First-principles data

Pt3Ti3Ge2Si (Imm2), +0.8% (001) biaxial strain by DFT-r2SCAN -> length of lattice vector a 4.220 Å, b-axis lattice constant 12.67 Å, lattice constant c 5.869 Å, volumetric mass density 9.552 g/cm3, nearest-neighbor distance averaged over all atoms 2.545 Å, shortest bond length from Pt to its first coordination sphere 2.518 Å
MoPtS4 (C2/m) by r2SCAN+rVV10 -> length of lattice vector a 12.28 Å, b-axis lattice constant 3.402 Å, lattice constant c 6.192 Å, volumetric mass density 6.161 g/cm3, nearest-neighbor distance averaged over all atoms 2.407 Å, conventional unit-cell parameter β 119.1 degrees
YbScRh2Te2 (P-4m2), -1% biaxial strain in the (001) plane by DFT-r2SCAN -> length of lattice vector a 4.452 Å, lattice constant c 6.447 Å, volumetric mass density 8.824 g/cm3, nearest-neighbor distance averaged over all atoms 2.726 Å, shortest bond length from Rh to its first coordination sphere 2.677 Å, maximum first-shell Rh–neighbour separation r_max 2.823 Å
beta-manganese monoboride, [010] axis strained uniaxially by -0.75% by DFT-PBEsol -> length of lattice vector a 5.376 Å, b-axis lattice constant 2.940 Å, lattice constant c 4.076 Å, volumetric mass density 6.779 g/cm3, nearest-neighbor distance averaged over all atoms 1.963 Å, shortest bond length from B to its first coordination sphere 1.791 Å; vs experiment: MnB (Pnma): a = 5.539, b = 2.962, c = 4.127 Å (single crystal, 295 K, single-crystal X-ray diffraction, on the paper's own axes); unstrained MnB (orthorhombic, Pnma): density 6.45 g/cm³
W2Fe6SiGe3 (I4mm), -1.2% biaxial strain in the (001) plane by DFT-r2SCAN -> length of lattice vector a 3.881 Å, lattice constant c 18.45 Å, volumetric mass density 11.34 g/cm3, nearest-neighbor distance averaged over all atoms 2.420 Å, shortest bond length from Ge to its first coordination sphere 2.360 Å, maximum first-shell Ge–neighbour separation r_max 2.450 Å
hafnium triselenide (P21/m), -3% (001) biaxial strain by r2SCAN+D3(BJ) -> length of lattice vector a 5.230 Å, b-axis lattice constant 3.605 Å, lattice constant c 9.568 Å, volumetric mass density 7.712 g/cm3, nearest-neighbor distance averaged over all atoms 2.526 Å, shortest bond length from Hf to its first coordination sphere 2.690 Å; vs experiment: HfSe3 (P21/m): a = 5.379 Å (295 K, powder X-ray diffraction, on the paper's own axes)
NiPtFe4 (P6/mmm) by DFT-PBEsol -> length of lattice vector a 4.010 Å, lattice constant c 4.925 Å, volumetric mass density 11.55 g/cm3, nearest-neighbor distance averaged over all atoms 2.364 Å, shortest bond length from Pt to its first coordination sphere 2.462 Å, maximum first-shell Pt–neighbour separation r_max 2.639 Å
Ga3Sc2 (Immm), +1% (100) biaxial strain by DFT-r2SCAN -> length of lattice vector a 3.867 Å, b-axis lattice constant 5.763 Å, lattice constant c 8.507 Å, volumetric mass density 5.239 g/cm3, nearest-neighbor distance averaged over all atoms 2.667 Å, shortest bond length from Ga to its first coordination sphere 2.475 Å